cubic CeMgNi₄ (space group F4̄3m) by r2SCAN meta-GGA => mean binding energy of H in the voids 0.24 eV per atom, swelling on filling with H 28.1 %, H atoms taken up per formula unit 6, energy above rivals once filled with H 25 meV per atom, mean binding energy of the H that fills it 0.24 eV
ScAgSn (space group Ima2) by DFT (PBE) => theoretical band gap 0.00 eV
tetragonal CsMgCd (space group I4̄2m) by r2SCAN meta-GGA => net magnetic moment 0.00 μB/atom
orthorhombic ordered Cs₀.₅Li₀.₅Au (space group Pmmn) by r2SCAN meta-GGA => formation energy -0.25 eV/atom
CsKAgF6 (space group Cm) by r2SCAN meta-GGA => energy to give off F2 1.09 eV per molecule, mass that the first step gives off as F2 4.8 %
Ba2CoWO6 (space group Fm-3m) by HSE06 hybrid DFT => formation energy -2.52 eV/atom
orthorhombic BaZn(SeO₃)₂ (space group P2₁2₁2₁) by r2SCANh => formation energy -1.59 eV/atom
TiCrBeB (space group Pmmn) by r2SCAN meta-GGA => volume 10.3 Å³/atom
hexagonal KPt₄Cu (space group P6̄m2) by r2SCAN meta-GGA => formation energy -0.15 eV/atom
tetragonal KSnF₅ (space group P4/mmm) by HSE06 hybrid DFT => theoretical band gap 6.75 eV
monoclinic CaBeVN₃ (space group P2₁) by HSE06 hybrid DFT => volume 11.2 Å³/atom
Hg2P2Se6 (space group R-3) by HSE06 hybrid DFT => theoretical band gap 1.79 eV
V5CAs3 (space group P63/mcm) by DFT (PBE) => formation energy -0.45 eV/atom
LiMn2Ir4Ga (space group R-3m) by r2SCAN meta-GGA => largest atomic moment 3.41 μB, magnetisation 0.00 T, size of the spin polarisation at Fermi level 0.0 %, lead of parallel spins over the best other order -132 meV per magnetic atom
4H-PbI2 (space group P63mc) by optB86b-vdW => volume 42.3 Å³/atom; vs experimental value: volume 41.84 Å³/atom (diffraction)
double perovskite Ba₂LuTaO₆ by DFT (PBE) => density 8.01 g/cm³, cohesive energy 6.65 eV/atom